[PBEsol] Mg7S2Se2Te3 (space group R3m), -2.25% biaxial strain in the (11-20) plane: average volume per atom = 27 A^3/atom
[revTPSS] TaRuFe2 (space group P4/mmm): average volume per atom = 13 A^3/atom
[HSE06] NbW4Cr5 (space group P4/mmm, No. 123): average volume per atom = 14 A^3/atom
[r2SCAN] V4Co5Bi5 (space group I-4, No. 82): average volume per atom = 18 A^3/atom
[PET-OMat-S (machine-learned potential)] Nb2TaVPb4Sb4 (space group I4mm): average volume per atom = 24 A^3/atom
[TM] Cs4Au2AsP (space group Amm2, No. 38): average volume per atom = 34 A^3/atom
[GAM] In4NP2As (space group Pm, No. 6): average volume per atom = 25 A^3/atom
[rev-vdW-DF2] Mo4S3SeTe4 (space group P3m1, No. 156): average volume per atom = 22 A^3/atom
[rev-vdW-DF2] Cu2SO4 (space group P2/c): average volume per atom = 13 A^3/atom
[PET-OMat-S (machine-learned potential)] In3AlSb4 (space group Pc, No. 7): average volume per atom = 35 A^3/atom
[PBEsol] W2GaC (space group P63/mmc, No. 194): average volume per atom = 13 A^3/atom
[HSE03] Hf3Ge2 (space group P4/mbm), at 2.5 GPa: average volume per atom = 19 A^3/atom
[r2SCAN] BaAlCuS3 (space group Cmcm, No. 63): average volume per atom = 20 A^3/atom
[r2SCAN+D3(BJ)] CuCN (space group P6mm, No. 183) (remark: doubtful: two programs disagree under rev-vdW-DF2): average volume per atom = 15 A^3/atom
[rVV10] C6H5BrN2 (space group P-1, No. 2): average volume per atom = 12 A^3/atom
[r2SCAN] TaV2Rh3Ni6 (space group C2/m, No. 12), biaxial ε∥ = +4.5%, (100) plane: average volume per atom = 13 A^3/atom
[r2SCAN] CaPb2Zr3O9 (space group Cmmm, No. 65), at p = 4.5 GPa: average volume per atom = 14 A^3/atom
[r2SCAN+rVV10] Sn2ZrSe5Te (space group P3m1, No. 156): average volume per atom = 27 A^3/atom
[MACE-MPA-0 (machine-learned potential)] YFeCd5 (space group P4/mmm, No. 123) (remark: not the ground state): average volume per atom = 23 A^3/atom
[PET-OMat-S (machine-learned potential)] Ti2Ag5 (space group I4/mmm, No. 139): average volume per atom = 18 A^3/atom
[LDA] CF4 phase II: average volume per atom = 11 A^3/atom [measured: volume = 13.28 Å³/atom (diffraction)]
[r2SCAN+D3(BJ)] TaW3Se8 (space group P-6m2, No. 187), under uniaxial strain of +1% in the [11-20] direction: average volume per atom = 21 A^3/atom
[PBEsol] wurtzite-derived Mg2SbN3 (space group Cmc21, No. 36): average volume per atom = 14 A^3/atom
[CHGNet 0.3.0 (machine-learned potential)] Ba2CdUO6 (space group Fm-3m, No. 225): average volume per atom = 17 A^3/atom